Calculated properties

According to HSEsol, a neutral Mo antisite on the Se site (Mo_{Se}) in MoSSe (P-6m2) (periodic cell with 24 atoms) has a computed E_gap (HOMO-LUMO) of 0.141 eV, a total magnetic moment per cell of 2 Bohr magnetons and a maximum site-projected spin moment of 2.127 Bohr magnetons.
According to PBEsol, a film with its surfaces parallel to the (001) planes of tantalum carbide (TaC) (approximately 11 Å thick, with V on the outermost Ta sites) has an electronic density of states near the Fermi level (within about 0.2 eV) of 0.455 states/eV per atom.
At the RPBE level, ordered W0.5Mo0.5(010) (Cmmm) (8.9 Å thick film) shows an E_vac − EF of 4.55 eV.
According to HSE06, the (110) surface of β-HgS (F-43m) (16.7 Å film) has a computed Eg^dir of 1.040 eV. Experiment gives HgS (F-43m) an optical gap of 0.54 eV (film, absorption edge from transmission and reflection).
According to LDA, ordered Sn0.5Ge1.5SiN4 (Pm) has an a-axis length of 7.869 Å, a b lattice parameter of 3.061 Å and a lattice parameter c of 8.031 Å.
At the PBEsol level, KSn2AsBr2 (P-6m2) shows an a-axis length of 4.167 Å and a lattice parameter c of 11.96 Å.
At the PBE+D3(BJ) level, ZrTiS2Se2 (Pm) shows an a-axis length of 5.782 Å, a b lattice parameter of 3.556 Å, a lattice parameter c of 6.160 Å, a volumetric mass density of 4.736 g/cc, a nearest-neighbor distance averaged over all atoms of 2.494 Å and an angle β between the conventional lattice vectors a and c of 90.11 degrees.
At the r2SCAN level, the (001) surface of ThB12 (Fm-3m) (3.8 Å film) shows an E_vac − EF of 4.98 eV.
According to r2SCAN0, YPaO4 (I4_1/amd) has a computed band gap of 5.54 eV.
According to PET-OMat-S (machine-learned potential), ordered Ge0.5SiSn0.5C (Imm2) has an isotropic shear modulus μ (Hill approximation) of 61.72 GPa and a Young's modulus E in the Hill approximation of 151.4 GPa.
According to LDA, Hg substituting for In (Hg_{In}) in ZnInAlS4 (I-4) (1-in-5 replacement) has an a-axis length of 5.184 Å, a lattice parameter c of 10.91 Å, an avg. dopant–NN distance (4 neighbors) of 2.500 Å and a lattice volume change on a per-atom basis of -0.369 %.
At the PBEsol level, germanium (Ge) (remark: doubtful) shows an electronic density of states near the Fermi level (within about 0.4 eV) of 0.059 states/eV per atom.